First-principles data

According to HSE06, AlB2-type B2Ti (No. 191) (uniaxial strain ∥ [11-20]: +1.2%) has a calculated band gap of 0.00 eV. In the lab, unstrained B2Ti (P6/mmm) shows a band gap of 0 eV (a metal, no gap).
According to SCAN, BaIn2O4 (No. 139) (using the SrIn2O4 cell parameters) has a calculated band gap of 1.45 eV. In the lab, unstrained BaIn2O4 (monoclinic, P21/c) shows a band gap of 2.8 eV (powder, diffuse reflectance).
According to r2SCAN, AlCu4Li (No. 12) (uniaxial strain ∥ [001]: -1%) has a calculated band gap of 0.00 eV.
According to PBEsol, Cd3STe2 (No. 44) has a calculated band gap of 0.51 eV.
At the MS1 level, Pd4Si (No. 129) (strained +1.2% in shear between [100] and [001]) shows a calculated band gap of 0.00 eV.
At the HSE06 level, Co2CuGaTe4 (No. 121) (remark: not the ground state; doubtful) shows a calculated band gap of 0.00 eV.
According to HSE06, CoRhTa4 (No. 216) (remark: not the ground state; doubtful) has a calculated band gap of 0.00 eV.
At the r2SCAN level, Mg5Sc3 (I4/mmm) shows a calculated band gap of 0.00 eV.